Ru-Co-Ni-Cu compound Ru3CoNiCu5 (space group No. 99), 8 GPa; MACE-MPA-0 (machine-learned potential); volume: 12.0 Å³ per atom
BaAg2SiS3Se (space group No. 36); r²SCAN; volume: 23.9 Å³ per atom
Ba3Mo2O9 (space group R-3m); PET-OMat-S (machine-learned potential); bulk modulus: 86 GPa
Rh-Co-Ni compound Rh3Co4Ni (space group No. 25); r²SCAN; formation energy: 0.02 eV per atom
Mn-Pd-Ag-Au compound Mn2Pd3Ag4Au2 (space group No. 12), moments aligned ferromagnetically; r²SCAN; lattice constant a: 8.878 Å; lattice constant b: 4.021 Å; lattice constant c: 10.43 Å; density: 11.67 g/cm³; mean distance to the nearest neighbour: 2.793 Å; β of the conventional cell: 106.5 °
ZrNiSi (zirconium nickel silicide) (space group No. 62); SOGGA; volume: 14.5 Å³ per atom
MgScAu4Zn2 (space group R-3m), R-3m order with 50% unlike pairs; MACE-MPA-0 (machine-learned potential); elastic constant C44: 15.64 GPa; highest zone-centre vibration of the computed cell: 257.7 cm⁻¹; energy relative to the R-3m order with 100% unlike pairs: 20.80 meV/atom; Poisson's ratio (Hill average): 0.393; longitudinal speed of sound in a polycrystal: 3.221 km/s; transverse speed of sound in a polycrystal: 1.351 km/s
TiW2O8 (space group P-3m1); MACE-MPA-0+D3(BJ) (machine-learned potential); lowest optical phonon at the zone centre (negative if imaginary): 43.73 cm⁻¹
Co-Ni-Al compound Co3NiAl6 (space group No. 38), in the Ru3NiAl6 lattice; r²SCAN; net magnetic moment: 0.30 μB per atom
GeBiGaTe4, sheet; HSE; theoretical band gap: 0.27 eV
Sc3Hf2N4 (space group R-3m), +1% uniaxial strain along [0001]; r2SCAN+D3(BJ)-ATM; volume: 12.9 Å³ per atom
La2AgPtGa4Al8 (space group No. 139); PET-OMat-S (machine-learned potential); elastic constant C44: 45.91 GPa; Poisson's ratio (Hill average): 0.319; longitudinal speed of sound in a polycrystal: 4.700 km/s; transverse speed of sound in a polycrystal: 2.422 km/s; elastic Debye temperature: 299.4 K
W2MoSe6 (tungsten molybdenum selenide) (space group No. 187); PET-MAD-S 1.6+D3(BJ) (machine-learned potential); volume: 21.2 Å³ per atom
Mg4Se3S (space group P-43m); r²SCAN; volume: 25.4 Å³ per atom
BaIr (space group Pnma); OFR2; formation energy: -0.25 eV per atom
YFe2C2 (yttrium iron carbide) (space group No. 139); r²SCAN; bulk modulus: 177 GPa
Sc2Hf5ZrN8 (scandium hafnium zirconium nitride) (space group No. 139), 6 GPa; SCAN; density of states within about 0.4 eV of the Fermi level: 0.271 states/eV per atom
CrV3P4 (chromium vanadium phosphide) (space group No. 6), in the CrMn3P4 lattice; r²SCAN; density of states within about 0.2 eV of the Fermi level: 0.501 states/eV per atom
Bi4SnS4 (bismuth tin sulfide) (space group No. 12); GGA-PBEsol (remark: doubtful: the gap is so narrow that the bands may be crossed or inverted); theoretical band gap: 0.05 eV
Ir4Al5 (space group P-1); r²SCAN; formation energy: -0.69 eV per atom
Ca-La-Au-Cd compound CaLaAuCd (space group No. 216); HSE; density of states within about 0.2 eV of the Fermi level: 0.554 states/eV per atom; mean Fermi velocity: 5.093 10⁵ m/s
CuAl2-type FeGe2, [110]–[001] shear strain: +4.5%; AM05+SOC; density of states within about 0.2 eV of the Fermi level: 0.517 states/eV per atom; largest spin moment on one atom: 1.176 μB; largest orbital moment on one atom, in size: 0.037 μB [observed: unstrained FeGe2 (I4/mcm): ordered moment 1.2 μB (for Fe)]
Nb6Au7 (space group R-3m); vdW-DF2; density of states within about 0.4 eV of the Fermi level: 1.050 states/eV per atom
PbH4 (lead hydride) (space group No. 217); B3PW91; theoretical band gap: 7.06 eV
PbSnTe2 (lead tin telluride) (space group No. 10); HSE; theoretical band gap: 0.36 eV
Ba4Hf3S10 (space group I4/mmm), +2.4% shear strain between [100] and [001]; r²SCAN; energy relative to the unstrained cell: 1.343 meV/atom; shear stress: 0.692 GPa
Pt3BiSb2 (platinum bismuth antimonide) (space group No. 63); r²SCAN; density of states within about 0.4 eV of the Fermi level: 0.437 states/eV per atom
Ti5NbNi6 (space group Immm); rVV10; density of states within about 0.4 eV of the Fermi level: 1.012 states/eV per atom
Sr2RuAlS6 (space group Fm-3m); LDA; density of states within about 0.2 eV of the Fermi level: 0.965 states/eV per atom
Na2SrSe2 (space group P-3m1), -1% biaxial strain in the (11-20) plane; GGA-PBEsol; volume: 26.7 Å³ per atom
ZrS2 (zirconium sulfide) (space group No. 186); HSE06+D3(BJ); theoretical band gap: 1.50 eV [observed: ZrS2 (P-3m1): band gap 1.82 eV]
Tl2SeCl4Br2 (space group I4/mmm), -3% biaxial strain in the (001) plane; HSE; theoretical smallest direct gap: 3.178 eV; energy relative to the unstrained cell: 4.760 meV/atom; mean in-plane stress, positive in tension: -0.869 GPa